First-principles data

Calculations on Ni<sub>4</sub>GePt (space group P-6m2) (lattice parameters set to Ni<sub>4</sub>GeSi values) with DFT-PBEsol yield a calculated band gap of 0.00 eV. Calculations on Zr<sub>3</sub>GeO<sub>8</sub> (space group Cmmm) with DFT-PBEsol yield a formation energy of -2.97 eV per atom. Calculations on a two-dimensional (2D) nanosheet of tungsten diselenide (biaxial in-plane strain ε = +4%) with DFT-PBE (remark: without LO-TO splitting) yield a highest zone-center phonon of 286 cm⁻¹. Calculations on silicon carbide (space group Cm) with DFT-r2SCAN yield a formation energy of 0.35 eV per atom. When SiC (phase not stated) is measured, the formation enthalpy is -65.3 kJ/mol (298 K). Calculations on YPt<sub>2</sub>Si<sub>2</sub> (space group I4/mmm) with DFT-PBEsol yield a calculated band gap of 0.00 eV. As measured, YPt2Si2 (P4/nmm) has a band gap of 0 eV (a metal, no gap). Calculations on Ti<sub>2</sub>Pd<sub>2</sub>AlP (space group R3m) with DFT-PBE yield a density of 5.893 g/cm³, a mean distance to the nearest neighbour of 2.540 Å, a lattice constant a of 4.170 Å, a lattice constant c of 20.57 Å and a mean distance from the Pd site to its 8 nearest neighbours of 2.560 Å. Calculations on K<sub>2</sub>LiVS<sub>4</sub> (space group Fddd) with DFT-r2SCAN yield a density of 2.119 g/cm³, a mean distance to the nearest neighbour of 2.467 Å, a lattice constant a of 5.797 Å, a lattice constant b of 12.81 Å, a lattice constant c of 22.32 Å and a mean distance from the K site to its 8 nearest neighbours of 3.436 Å. Calculations on rutile SnO2 (space group P42/mnm) (+2% biaxial strain in the (110) plane, other dimensions held) with HSEsol yield a calculated band gap of 2.26 eV. Experimentally, unstrained SnO2 (P42/mnm) has a band gap of 3.5 eV (approximate). With DFT (LDA), we obtain for Li<sub>4</sub>InVO<sub>6</sub> (space group Cm) (+1% biaxial strain in (001), no Poisson relaxation) a calculated band gap of 2.56 eV. Calculations on ScInN2 (space group R-3m) (+2% biaxial strain in the (10-10) plane, other dimensions held) with DFT-PBE yield a mean distance to the nearest neighbour of 2.303 Å, a shortest distance from Sc to its first shell of neighbours of 2.282 Å and a longest distance from Sc to its first shell of neighbours of 2.305 Å. With DFT-PBE, we obtain for ZrGeO4 (space group I41/a) (+2.25% uniaxial strain along [001], other dimensions held) a calculated smallest direct gap of 3.987 eV. With SevenNet-0+D3(BJ) (machine-learned potential), we obtain for CdSnSiGeO<sub>7</sub> (space group P1) (+1% equibiaxial strain in (001)) a volume of 12.8 Å³ per atom. With DFT-PBEsol, we obtain for ZnMnTe<sub>2</sub> (space group P-3m1) (remark: not the ground state) a volume of 22.8 Å³ per atom. Calculations on Sr2PbHfO6 (space group Fm-3m) with DFT (LDA) yield a volume of 14.2 Å³ per atom. Calculations on SrIn2As2 (space group P63/mmc) (-3.6% uniaxial strain along [11-20]) with DFT-PBEsol yield an energy relative to the unstrained cell of 9.480 meV/atom and a uniaxial stress, positive in tension of -3.016 GPa. Calculations on HfCr<sub>3</sub>N<sub>4</sub> (space group Cmmm) with MACE-MPA-0 (machine-learned potential) yield a volume of 9.5 Å³ per atom.